Simulation summary

HSEsol gives GaY₃N₄ [P3m1] a computed widest gap near the Fermi level of 1.683 eV and a computed gap between filled and empty levels of 1.683 eV. HSE06 hybrid DFT gives Cl_O (site 3 of 8) in Hf₂TiVO₈ [Pm] (1 in every 16 substituted) (remark: doubtful) a computed widest gap near the Fermi level of 2.182 eV. HSE06@PBE predicts that ordered WS₀.₅Se₁.₅ [P6̄m2] has a computed widest gap near the Fermi level of 1.018 eV and a computed gap between filled and empty levels of 1.018 eV. GGA-PBE predicts that As_S (site 3 of 3) in a sheet of ordered Hf₀.₈Zr₀.₂S₂ (As doping level: 10%) has a computed widest gap near the Fermi level of 0.610 eV and a computed gap between filled and empty levels of 0.000 eV. HSE03 predicts that CsCNS [Pnma] has a computed widest gap near the Fermi level of 5.170 eV and a computed gap between filled and empty levels of 5.170 eV. GGA-PBEsol predicts that Cd_Ga (site 1 of 2) in InGa₂AlO₆ [Cm] (1 in every 6 substituted) has a computed widest gap near the Fermi level of 1.921 eV and a computed gap between filled and empty levels of 0.000 eV. PBE+D3(BJ) gives V_O× (3-fold site) in ordered Sn₀.₅Si₀.₅O₂ [Cmmm] (biaxially strained by +0.8% in the (001) plane (tetragonal {001}), cell of 24 atoms) a computed widest gap near the Fermi level of 2.258 eV and a computed gap between filled and empty levels of 2.258 eV. PBE0@PBE gives C_N (next to 1 Ge and 2 Si) in ordered Ge₀.₅Si₂.₅N₄ [I4̄] (1 in every 16 substituted) (remark: doubtful) a computed widest gap near the Fermi level of 2.985 eV. DFT-LDA predicts that Sc₂InN₃ [P3̄m1] has a computed widest gap near the Fermi level of 0.930 eV and a computed gap between filled and empty levels of 0.930 eV. HSEsol predicts that Sb_Se in a sheet of ordered InSe₀.₅S₀.₅ (-1.2% in-plane biaxial strain, 11.1% Sb doping) has a computed widest gap near the Fermi level of 1.406 eV, a computed gap between filled and empty levels of 0.115 eV, a net spin moment of the cell of 1 μB and a largest spin moment on one atom of 0.260 μB. TASK gives GaAlO₃ [R32] a computed widest gap near the Fermi level of 5.564 eV and a computed gap between filled and empty levels of 5.564 eV. When GaAlO3 (alloy, R-3c) is measured, the band gap is 6.45 eV (film, XPS energy-loss onset). revPBE gives In_Cd (site 2 of 2) in ordered Mg₀.₂₅Cd₀.₇₅S [Amm2] (In doping level: 16.7%) a computed widest gap near the Fermi level of 1.245 eV and a computed gap between filled and empty levels of 0.000 eV. HSE06 hybrid DFT predicts that N_O (1-fold site) in tetragonal PbTiO₃ [P4mm] (N doping level: 16.7%) has a computed widest gap near the Fermi level of 1.528 eV, a computed gap between filled and empty levels of 0.000 eV and a largest spin moment on one atom of 0.534 μB. r²SCAN+D3(BJ) gives V_Se× (site 2 of 2) in gamma-InSe [R3m] (periodic cell with 28 atoms) a computed widest gap near the Fermi level of 0.860 eV and a computed gap between filled and empty levels of 0.860 eV. Experimentally, undoped InSe (R3m) has a band gap of 1.35 eV (at an unstated temperature, from exciton peaks in transmission). MS2 predicts that V_Ta× in NaTaN₂ [R3̄m] (periodic cell with 28 atoms) (remark: doubtful: the moment doesn't fit the electron count, so bands are partly filled on this k-mesh) has a computed widest gap near the Fermi level of 1.304 eV and a computed gap between filled and empty levels of 0.000 eV. LAK gives V_Si× in chalcopyrite BeSiN₂ (periodic cell with 32 atoms) a computed widest gap near the Fermi level of 3.827 eV and a computed gap between filled and empty levels of 3.827 eV. HSE06@PBE predicts that V_Te× (site 2 of 2) in ordered ZnSe₀.₂₅Te₀.₇₅ [Amm2] (periodic cell with 32 atoms) has a computed widest gap near the Fermi level of 1.501 eV and a computed gap between filled and empty levels of 1.501 eV. HSE06@PBE gives I_Br in a sheet of Ge₂PBr (1 in every 8 substituted) a computed widest gap near the Fermi level of 1.563 eV and a computed gap between filled and empty levels of 1.563 eV. HSE06@PBE gives Ba_Sr in Sr₂HfO₄ [Pbam] (1 in every 8 substituted) a computed widest gap near the Fermi level of 4.991 eV and a computed gap between filled and empty levels of 4.991 eV. r2SCAN meta-GGA gives KLiTe [P4/nmm] (under -1% of biaxial strain in the (001) plane) a computed widest gap near the Fermi level of 3.071 eV and a computed gap between filled and empty levels of 3.071 eV. HSE03 predicts that Mg2ZnO3 [Immm] has a computed widest gap near the Fermi level of 4.228 eV and a computed gap between filled and empty levels of 4.228 eV. DFT-LDA gives P_Sb× in Ga₃PAsSb [Imm2] (periodic cell with 30 atoms) a computed widest gap near the Fermi level of 0.317 eV and a computed gap between filled and empty levels of 0.317 eV. GGA-PBEsol gives ordered In₀.₃₇₅Al₀.₆₂₅P [Cm] a computed widest gap near the Fermi level of 1.382 eV and a computed gap between filled and empty levels of 1.382 eV. DFT-LDA gives V_Br× in MgSn₂Br₆ [P3̄1m] (periodic cell with 27 atoms) a computed widest gap near the Fermi level of 0.990 eV and a computed gap between filled and empty levels of 0.000 eV.